Calculated properties

1. Cs3LaSc2S6 (cesium lanthanum scandium sulfide) [Cm, no. 8]: DFT (LDA) formation energy per atom -1.89 eV per atom
2. AlB2-type TaB2 [P6/mmm, no. 191]: DFT (r2SCAN) volume 9.1 Å³ per atom; vs experiment: volume 8.98 Å³/atom (diffraction)
3. CsSrH2F [P4/mmm, no. 123], at 0.5 GPa: DFT (r2SCAN) total (electronic + ionic) dielectric constant 13.7
4. Pb4MgS3Se2 [I4mm, no. 107]: DFT (r2SCAN) calculated density 6.971 g/cm3, average nearest-neighbor distance ⟨d_NN⟩ 2.770 angstrom, lattice parameter a 4.215 angstrom, c-axis lattice parameter 29.69 angstrom, average distance from the Mg site to its 6 nearest neighbors 2.863 angstrom
5. CdHgZn2S4 (cadmium mercury zinc sulfide) [Cm, no. 8]: MACE-MPA-0+D3(BJ) (machine-learned potential) polycrystalline shear modulus in the Voigt-Reuss-Hill approximation 20.42 GPa, VRH-averaged elastic modulus E 55.62 GPa, Poisson's ratio (Hill) 0.362, longitudinal sound speed in the polycrystalline material 4.220 km/s, S-wave velocity of the polycrystalline material 1.961 km/s, elastic-constant Debye temperature T_D 233.4 K
6. intermetallic FeCo4Ga3 [P4/mmm, no. 123]: DFT (r2SCAN) density of states within about 0.2 eV of the Fermi energy 0.287 states/eV per atom, spin polarization around the Fermi energy 29.26 %, largest local magnetic moment (spin contribution) 3.082 Bohr magnetons
7. TaIrRhZn [I-4m2]: PET-OMat-S (machine-learned potential) (remark: without LO-TO splitting) top zone-centre optical mode 192 cm⁻¹
8. BaSrTeBr2 [P2/m, no. 10]: r2SCAN+D3(BJ) calculated density 4.321 g/cm3, average nearest-neighbor distance ⟨d_NN⟩ 3.154 angstrom, lattice parameter a 8.325 angstrom, b lattice parameter 4.770 angstrom, c-axis lattice parameter 10.35 angstrom, β (conventional cell) 106.7 deg
9. Ca2ZnSnN (calcium zinc tin nitride) [P4/mmm, no. 123]: DFT (PBEsol) ρ_0λ within the basal plane 36.15 10⁻¹⁶ Ω m², ρλ along the c-axis 13.02 10⁻¹⁶ Ω m², Poisson's ratio (Hill) 0.244, longitudinal sound speed in the polycrystalline material 4.959 km/s, S-wave velocity of the polycrystalline material 2.885 km/s, elastic-constant Debye temperature T_D 351.7 K
10. Zr3Ti3C4 (zirconium titanium carbide) [C2, no. 5]: PET-OMAD-S (machine-learned potential) volume 13.4 Å³ per atom
11. fluorite-type SrCl2 [Fm-3m, no. 225], [110] axis strained uniaxially by -0.8%: PBEsol+D3(BJ) theoretical minimum direct band gap 5.304 eV; vs experiment: unstrained SrCl2 (Fm-3m): band gap 7.5 eV (Cl K and L2)
12. rock-salt BaO [Fm-3m, no. 225]: DFT (r2SCAN) lattice parameter a 5.544 angstrom, calculated density 5.977 g/cm3, average nearest-neighbor distance ⟨d_NN⟩ 2.772 angstrom; vs experiment: a = 5.5 Å (fcc), density 5.992 g/cm³ (rock salt, 298 K, X-ray density)